First-principles data

SevenNet-l3i5 (machine-learned potential) gives GaIr2Sc (space group Fm-3m) (-1% biaxial strain parallel to (110)) a volume of 15 Å³/atom.

r2SCAN predicts that AlIn3Te4 (space group Pm-3m) has a volume of 29 Å³/atom.

When ZrB2 (P6/mmm) is measured, the volume is 10.18 Å³/atom (diffraction). r2SCAN gives AlB2-type ZrB2 (space group P6/mmm) a volume of 10 Å³/atom.

SCAN+rVV10 predicts that CGeSi2 (space group Fmm2) has a volume of 16 Å³/atom.

PET-MAD-S 1.6 (machine-learned potential) predicts that Ge3S2Se2Sn (space group Cmmm) has a volume of 22 Å³/atom.

HSE06 predicts that CGe3HfSi2Ta (space group Cm) has a volume of 18 Å³/atom.

rev-vdW-DF2 gives FeNiPt2 (space group P4/mmm) a volume of 13 Å³/atom.

When HgTe (F-43m) is measured, the volume is 33.85 Å³/atom (diffraction). SCAN gives HgTe (mercury telluride) (space group F-43m) a volume of 34 Å³/atom.

r2SCAN predicts that GeNiTi (space group P-62m) has a volume of 14 Å³/atom.

PET-OMat-S (machine-learned potential) gives Ti5In3 (space group Cmmm) a volume of 19 Å³/atom.

AM05 gives In2ScZn (space group P4/mmm) a volume of 20 Å³/atom.

r²SCAN+D3(BJ) predicts that PdS4SeSn2Te (space group P1) has a volume of 24 Å³/atom.